First-principles data

1. CrCoPt₂ (100) in I4/mmm, #139, 5.6 Å thick film: DFT (LDA) (remark: not the ground state) mean density of states in a window of roughly ±0.2 eV centred on EF 1.846 states/eV per atom, degree of spin polarisation around EF 10.96 %, maximum local spin moment 2.961 Bohr magnetons
2. TiTa₂Mo₆ (10-10) in P-31m, #162, 13.3 Å thick film: DFT-PBEsol specific surface energy 2.97 J/m²
3. BaNb₄O₆ in P4/mmm, #123: DFT-PBEsol mean density of states in a window of roughly ±0.4 eV centred on EF 0.266 states/eV per atom
4. Cs₂CuAuI₆ (100) in I4/mmm, #139, 8.1 Å thick film: DFT-PBEsol VBM depth below vacuum 5.92 eV
5. 2H β-CuCNS, Pb substitutional on Cu, site fraction 1/8: DFT-PBEsol total spin magnetic moment of the cell 1 Bohr magnetons, maximum local spin moment 0.145 Bohr magnetons
6. Zr₄Ag in I4/mmm, #139: OFR2 mean density of states in a window of roughly ±0.4 eV centred on EF 1.019 states/eV per atom
7. ferroelectric RbH2PO4 in Fdd2, N substituting for O (next to 1 H and 1 P), 1 in 16: DFT-r2SCAN total spin magnetic moment of the cell 1 Bohr magnetons, maximum local spin moment 0.292 Bohr magnetons
8. Mg₄Ag₃ in R-3, #148, neutral Mg-on-Ag antisite defect, silver-rich, 28 atoms/cell: DFT-r2SCAN E_form 0.79 eV
9. Sc₂SiSe in R-3m, #166: DFT-r2SCAN V/N 20.6 Å³/atom
10. Li₂Sc₂Ti₃RuO₁₂ in P1, #1: DFT-r2SCAN E_form -3.02 eV per atom
11. Al₄C₂SSe in I-4, #82, Cl substitutional on Se, site fraction 1/8: DFT-PBEsol substitutional energy 0.55 eV
12. K₂NiF₆ (110) in Fm-3m, #225, 11.4 Å thick film: MACE-MPA-0 (machine-learned potential) specific surface energy 0.31 J/m²
13. Al₆As₅Sb in Pmm2, #25, neutral Sb self-interstitial, 48-atom supercell, referenced to the pure elements: DFT (LDA) (remark: doubtful: it includes the strain energy of another functional's geometry) E_form 3.42 eV
14. ZrPbO₄ (110) in I4₁md, #109, 9.8 Å thick film: DFT-HSE06 average nearest-neighbor distance ⟨dNN⟩ 2.045 Å, separation of the film's two opposite outermost atomic planes 9.432 Å, shortest nearest-neighbor distance 1.976 Å
15. CrMo2C2 in C2/m: DFT-HSE06 net magnetic moment μ 0.43 μB per atom
16. CaH12O6Cl2 in P321, neutral Cl vacancy, 42-atom cell: DFT-PBEsol total spin magnetic moment of the cell 0.926 Bohr magnetons, maximum local spin moment 0.016 Bohr magnetons
17. Pb₃SeTe₂ (010) in Pmmn, #59, 6.4 Å thick film: DFT-HSE06 VBM depth below vacuum 4.74 eV
18. ZrNi₃Ge₂ (10-10) in P6₃/mmc, #194, 10.3 Å thick film: DFT-HSE06 theoretical bandgap energy 0.00 eV
19. hexagonal BaFeO₃: BEEF-vdW mean density of states in a window of roughly ±0.4 eV centred on EF 0.255 states/eV per atom, degree of spin polarisation around EF -67.87 %, maximum local spin moment 3.506 Bohr magnetons
20. Pd₁₀Au₂SbAs in I4/mmm, #139: DFT-HSE06 (remark: doubtful: it includes the strain energy of another functional's geometry) E_form -0.38 eV per atom
21. Ga₂AlB₅N₈ in R3m, #160: DFT (LDA) theoretical largest eigenvalue gap in the neighborhood of the Fermi level 1.927 eV, theoretical energy gap between occupied and unoccupied states 1.927 eV
22. GeSe in R-3m, sheet, 4 layers: MVS VBM depth below vacuum 4.30 eV [expt.: GeSe (orthorhombic (GeS-type, Pnma)): ionisation energy = 5.47 eV (photoemission)]
23. Pd₂O₃ in Cmmm, #65, neutral Pd self-interstitial, palladium-rich, 30 atoms/cell: optB88-vdW (remark: doubtful: it includes the strain energy of another functional's geometry) E_form 3.24 eV
24. Pd₃In₇ in Im-3m, #229, Cd substitutional on In (4-fold site), site fraction 1/28: PET-MAD-S 1.6 (machine-learned potential) substitutional energy 0.19 eV